HSE06 run on RbNb4Br11 (rubidium niobium bromide) in Pmma finished: theoretical electronic band gap = 1.1 eV
HSE06 run on Pa(SO4)2I in P-3m1 finished: theoretical electronic band gap = 1.7 eV
HSE06 run on TeSe in Pmmn finished: theoretical electronic band gap = 0.0 eV; vs expt.: Se0.5Te0.5 (alloy, P3121): optical gap = 0.75 eV (approximate, nominal composition, optical absorption)
HSE06 run on Sr2Bi2CuO6 in Cccm finished: theoretical electronic band gap = 0.0 eV
HSE06 run on V2Te2O9 in P21/c finished: theoretical electronic band gap = 3.2 eV; vs expt.: V2Te2O9 (Fdd2): band gap = 2.0 eV (single crystal, absorption edge)
HSE06 run on CaCu2GeSe4 in I-42m finished: theoretical electronic band gap = 1.8 eV
HSE06 run on PbPdO2 (lead palladium oxide) in Imma finished: theoretical electronic band gap = 0.9 eV
HSE06 run on Mg2PdO4 (magnesium palladium oxide) in Cmmm finished: theoretical electronic band gap = 3.4 eV